{"compound": "Ag₂I₄MoO₁₄", "space_group": "C2/c, monoclinic", "method": "rev-vdW-DF2", "heat of formation [eV atom⁻¹]": -0.68}
{"compound": "Li₂SiO₃ (lithium metasilicate)", "space_group": "Cmc2₁, orthorhombic", "method": "MACE-MPA-0 (a learned potential that was trained on PBE), at its own relaxed structure and not DFT's", "heat of formation [eV atom⁻¹]": -2.49, "experiment": "formation enthalpy -1648.1 kJ/mol (298 K)"}
{"compound": "TaCl₃ (tantalum trichloride)", "space_group": "C2/m, monoclinic", "method": "PBE", "heat of formation [eV atom⁻¹]": -1.21, "experiment": "TaCl3 (phase not stated): formation enthalpy -540 kJ/mol"}
{"compound": "InBr₃ (indium(III) bromide)", "space_group": "C2/m, monoclinic", "method": "HSE06", "heat of formation [eV atom⁻¹]": -0.98, "experiment": "formation enthalpy -98.2 kcal/mol (298 K)"}
{"compound": "B₁₅Na", "space_group": "Imma, orthorhombic", "method": "r2SCAN0", "heat of formation [eV atom⁻¹]": -0.07}
{"compound": "TiCl₄ (titanium tetrachloride)", "space_group": "P2₁/c, monoclinic", "method": "r2SCANh", "heat of formation [eV atom⁻¹]": -1.86}
{"compound": "sulvanite copper niobium sulfide", "method": "r2SCAN-L", "heat of formation [eV atom⁻¹]": -0.68}
{"compound": "zircon-type LuPO4", "space_group": "I41/amd", "method": "B3LYP", "heat of formation [eV atom⁻¹]": -3.22, "experiment": "formation enthalpy -3.378 eV/atom (powder, 298.15 K, oxide-melt solution calorimetry)"}